Calculated properties

| Crystal | Space group | System | Theory | Remark | Result | measured |
|---|---|---|---|---|---|---|
| Ir4N | Pm-3m, #221 | - | GGA-PBEsol | without LO-TO splitting | maximum zone-center phonon frequency (no LO-TO splitting) 252 cm^-1 | - |
| V8CrMo3 | C2/m | +1.5% biaxial strain in the (100) plane | GGA-PBEsol | - | volume per atom 13.5 A^3/atom | - |
| O6RuSrTe | P312, #149 | - | r2SCAN meta-GGA | - | volume per atom 14.2 A^3/atom | - |
| CdHgSe3TeZn2 | Pm, #6 | - | SevenNet-0 (machine-learned potential) | - | ΔH_f -0.49 eV atom⁻¹ | - |
| Al3N4Sc | R3m, #160 | -1.5% biaxial strain in the (11-20) plane | GGA-PBEsol | - | computed bandgap 2.90 eV | - |
| hexagonal NNi3 | - | +3% biaxial strain in the (10-10) plane | HSE06 hybrid DFT | - | volume per atom 9.9 A^3/atom | - |
| WV2CN2 | I4/mmm | - | PET-OMat-S (machine-learned potential) | - | volume per atom 9.5 A^3/atom | - |
| TiNb4 | C2/m | - | r2SCAN+rVV10 | - | computed bandgap 0.00 eV | - |
| Cu2InLuNi2 | P-4m2, #115 | - | GGA-PBEsol | - | volume per atom 14.2 A^3/atom | - |
| MnRu | P4/mmm, #123 | - | GGA-PBEsol | - | volume per atom 12.2 A^3/atom | - |
| C2H14F4O5SeZr | P-1, #2 | - | HSE06+D3(BJ) | doubtful | directionally averaged hole effective mass (harmonic mean) 7.546 m0 | - |
| BrClO8Sb4Sc2 | I4/mmm, #139 | - | rSCAN | - | ΔH_f -2.18 eV atom⁻¹ | - |
| LuMgSn2 | P4/nmm | - | GGA-PBEsol | without LO-TO splitting | maximum zone-center phonon frequency (no LO-TO splitting) 270 cm^-1 | - |
| GaLiPtZr | F-43m, #216 | - | HSE06 hybrid DFT | doubtful: two programs disagree under PBEsol | 589 nm extinction coefficient 0.001 | - |
| HfSTe | P21/m | - | optB88-vdW | - | density of states within about 0.2 eV of the Fermi energy 0.093 states/eV per atom | - |
| hexagonal diamond Si | - | - | SCC-DFTB (tight binding) | - | computed bandgap 1.26 eV | band gap 1.2 eV (4-layer polytype, optical transmission) |
| LiLuSn2 | P4/nmm, #129 | - | WC | - | ΔH_f -0.46 eV atom⁻¹ | - |
| OVZr3 | Cmcm, #63 | spins ferromagnetic | HSE06 hybrid DFT | - | computed bandgap 0.00 eV | - |
| BiBr6InNa2 | R3, #146 | - | r2SCAN meta-GGA | - | Debye temperature from elastic constants 117.5 K | - |
| SSn | P63mc, #186 | at 1.5 GPa | PET-MAD-S 1.6 (machine-learned potential) | - | volume per atom 29.0 A^3/atom | SSn (Pnma) at ambient pressure: volume 24.54 Å³/atom (diffraction) |
| Pd5SiV | P4/mmm, #123 | - | PET-OMat-S (machine-learned potential) | - | K_0 171 GPa | - |
| FeNb2S6 | Cm | +0.8% uniaxial strain along [010] | DFT-LDA | doubtful | directionally averaged hole effective mass (harmonic mean) 1.953 m0 | - |
| C5H13Cl3N2Zn | P21, #4 | at 2 GPa | HSE06+D3 | - | unit-cell edge length a 6.558 Å; cell length b 7.818 Å; lattice parameter c 9.454 Å; calculated density 1.931 g cm⁻³; avg. NN distance r_NN 1.248 Å; smallest first-neighbour distance of nitrogen 1.022 Å | C5H13Cl3N2Zn (P21): a = 7.038, b = 8.117, c = 9.754 Å (293 K, X-ray diffraction, on the paper's own axes) |
| CaInLaLi | P42/mmc, #131 | - | GGA-PBEsol | - | density of states within about 0.4 eV of the Fermi energy 0.791 states/eV per atom; energy relative to the ordered F-43m structure 22.48 meV atom⁻¹ | - |